Calculated properties

tetragonal Na2AgPS4 (space group No. 82), on the lattice of Na2AgAsS4 by B1WC → calculated smallest direct gap 3.155 eV
C10H6O2 (space group P-1) by rVV10 → calculated smallest direct gap 2.720 eV
B-Ta2O5, +2% biaxial strain in the (100) plane by HSE → calculated smallest direct gap 4.795 eV, energy relative to the unstrained cell 7.829 meV/atom, mean in-plane stress, positive in tension 5.372 GPa [observed: unstrained Ta2O5 (Amm2): band gap = 4.0 eV (powder, diffuse reflectance)]
orthorhombic SrPtH4 (space group No. 71), +2.25% shear strain between [001] and [100] by HISS → calculated smallest direct gap 3.316 eV, hole mass (harmonic mean over directions) 0.572 m_e, energy relative to the unstrained cell 0.223 meV/atom, shear stress 0.258 GPa
tetragonal In2CS (space group No. 122), +4.5% uniaxial strain along [110] by HSE → calculated smallest direct gap 1.368 eV, median energy of the optical transitions 5.784 eV, energy relative to the unstrained cell 12.70 meV/atom, uniaxial stress, positive in tension 4.324 GPa
trigonal InGaAl2N4 (space group No. 156) by HSE03 → calculated smallest direct gap 2.111 eV
CdHg3Zn4Se8 (space group P3m1) by HSE → calculated smallest direct gap 0.687 eV
orthorhombic IrSBr (space group No. 59) by HISS → calculated smallest direct gap 1.992 eV
tetragonal CaNiO2 (space group No. 123), at 12 GPa by HSE (remark: doubtful) → calculated smallest direct gap 2.535 eV
AlNbO4 (space group P2/c) by HSE → calculated smallest direct gap 4.905 eV
monoclinic CH7P7O4 (space group No. 7), +1% biaxial strain in the (100) plane by HSE06+D3 → calculated smallest direct gap 2.219 eV, hole mass (harmonic mean over directions) 1.462 m_e, energy relative to the unstrained cell -0.061 meV/atom, mean in-plane stress, positive in tension 0.196 GPa
monoclinic Ag3P11 (space group No. 8), -4.5% biaxial strain in the (001) plane, other dimensions held by PBE0 → calculated smallest direct gap 2.481 eV
cubic NaCaP (space group No. 216) by r²SCAN50 → calculated smallest direct gap 4.944 eV, median energy of the optical transitions 7.270 eV
monoclinic C7H8S (space group No. 4), at 6 GPa by rVV10 → calculated smallest direct gap 3.200 eV
monoclinic Cu3AgZn2Si2Te8 (space group No. 5) by GGA-PBEsol → calculated smallest direct gap 0.161 eV
triclinic Nb2O5 (space group No. 2), at 12 GPa by r²SCAN+D3(BJ) → calculated smallest direct gap 2.673 eV [observed: Nb2O5 (orthorhombic T-phase, Pbam) at ambient pressure: band gap = 3.42 eV (powder, UV-vis spectroscopy)]